crystal; symmetry; system; experiment; theory; remark; calculated band gap [eV]
Fe1 O6 Sr2 Ti1; Fm-3m; -; -; r2SCAN; -; 0.0
Ge1 O4 Si1; Cmmm; +2% [100] uniaxial strain; -; PBE0; -; 5.6
LuNbO4; P2/c; -0.75% biaxial strain in the (001) plane; -; r2SCAN; -; 3.8
MoS2; -; sheet, -0.8% biaxial strain in its plane; -; HSE06@PBE; -; 2.4
Cd2 S1 Se1; P3m1; -; -; PBEsol; -; 0.6
t-ZrO2; -; at 6 gigapascals; ZrO2 (tetragonal, P42/nmc) at ambient pressure: band gap = 5.8 eV; r2SCAN; -; 4.6
Al1 Ga1 O3; R3; -; Al1 Ga1 O3 (alloy, R-3c): band gap = 6.45 eV (film, XPS energy-loss onset); r2SCAN; -; 4.8
Mg3 Sb2; P-3m1; -0.8% [0001] uniaxial strain; unstrained Mg3 Sb2 (hexagonal, P-3m1): band gap = 0.82 eV; PBEsol0; -; 1.1
Bi2Te2Se; -; sheet, +1.5% biaxial strain in its plane; -; HSE06@PBE; -; 1.2
Hf2 N8 Si3 Zr1; P1; -; -; PBE; -; 2.7
bronze-phase TiO2; -; +2.4% biaxial (001) strain at constant perpendicular cell length; unstrained TiO2 (bronze, TiO2(B), C2/m): band gap = 3.15 eV; AM05; -; 2.6
Al1 Mg1; R-3m; cell parameters taken from InAl; unstrained Al1 Mg1 (phase not stated): band gap = 0 eV (metallic, no gap); PBE; -; 0.0
N2 Nb1 Ta1; Amm2; +0.5% [100] uniaxial strain; -; PBE; -; 0.0
Cu7 In1 O4; C2/m; (001)-plane biaxial strain: +3.6%; -; HSE06; -; 1.5
C2 Si1; P3m1; -; -; GW (G₀W₀@PBE); -; 2.2
Ge1 O8 Zr3; I-42m; -; -; PBE; -; 4.1
alpha-V2O5; Pmmn; (001)-plane biaxial strain: -3.6%; unstrained V2O5 (Pmmn): band gap = 2.2 eV; B3LYP; -; 3.8
Li2TaNbO6; R3; at 3 GPa; -; r2SCAN; -; 4.0
Cu2GaAlO4; P-3m1; +2.4% biaxial strain in the (0001) plane; unstrained CuAl0.5Ga0.5O2 (alloy, R-3m): band gap = 2.84 eV (optical absorption); HSE06; -; 2.8
Bi1 Sb1 Se2 Te1; R3m; -; Bi1 Sb1 Se2 Te1 (tetradymite solid solution, R-3m): band gap = 0.3 eV (77 K, scanning tunneling spectroscopy); HSE06@PBE; doubtful: the gap is so narrow that the bands may be crossed or inverted; 0.0
LiOH; P4/nmm; -2.4% uniaxial strain along [110], other dimensions held; -; GW (G₀W₀@PBE); -; 7.5
Ba2 O6 Pb1 Sn1; Fm-3m; (001)-plane biaxial strain: +2%; -; r2SCAN; -; 0.0
Ge2 S1 Se3 Sn2; I4/mmm; at 1 gigapascals; -; r2SCAN; -; 0.0
Mo1 S2 Te2 W1; P3m1; (0001)-plane biaxial strain: +4.5%; -; HSE06@PBE; -; 0.5
Nb2 O8 Ti1 W1; Pm; (001)-plane biaxial strain: +1.6%; -; LDA; -; 0.0
K6 Nb1 O16 Ta1; C2; (001)-plane biaxial strain: -2%; -; HSE06@PBE; -; 5.2
Na2TeO3; Pma2; +0.75% uniaxial strain along [100]; -; RPBE; -; 2.6
Nb1 W6; C2/m; -; -; LAK; -; 0.0
O6 V2 Zn1; C2; (001)-plane biaxial strain: +0.8%; unstrained O6 V2 Zn1 (C2/m): band gap = 2.09 eV (powder, diffuse reflectance); PBE; doubtful: this method may have relaxed the cell to another structure than the given one; 2.5
gamma-CuI; F-43m; -0.75% biaxial strain in the (111) plane; unstrained CuI (zincblende, F-43m): band gap = 3.1 eV; LDA; -; 1.1
Bi2 Sc3 V3; Amm2; at 2 gigapascals; -; rSCAN; doubtful; 0.0
WSe3; P4/ncc; -; -; HSE06@PBE; -; 0.9